crystal  symmetry  system  functional  remark  result  measured
TaFeAs  Pnma  -  DFT-r2SCAN  -  density 12.39 g/cm^3; decomposition energy ΔEd (compound minus competing phases) 160 meV atom⁻¹; DOS at EF 0.54 per eV per atom  -
Gd₃CuO₆  P-1  -  r2SCAN, with a whole hole  -  O K-edge XANES first-peak cross section (full core hole) 0.400 Mb; energy of the first absorption maximum at the oxygen K edge in the full-core-hole (FCH) approximation 528.3 eV; first inflection point of the O K-edge with a full core hole 527.9 eV; photon energy of the most intense O 1s NEXAFS resonance with a full core hole 536.8 eV  -
orthorhombic holmium chromite  -  -  DFT-HSE06  4f levels left out  calculated Eg (direct) 4.51 eV; calculated Eg^SOC 4.41 eV  optical gap = 3.29 eV (from a Tauc plot for direct transitions, at an unstated temperature, by diffuse reflectance, on a powder)
Cs₂Pd₃S₄  Fmmm  -  DD-r2SCANH with spin-orbit coupling  -  calculated band-gap energy 2.63 eV  -
Hf6Zr3N  Cmc21  (041) surface  DFT-r2SCAN  -  surface energy 2.05 J/m^2  -
Mg2GaSbN4  Pc  -  r2SCAN, of the electrons alone, at long wavelengths  -  birefringence Δn 0.064; refractive index 2.254  -
MgSO4  Cmcm  -  r2SCAN+rVV10  -  calculated band-gap energy 6.63 eV  -
Ba3ZrF10  Cmcm  -  DFT-r2SCAN  -  bulk modulus K 65 GPa  -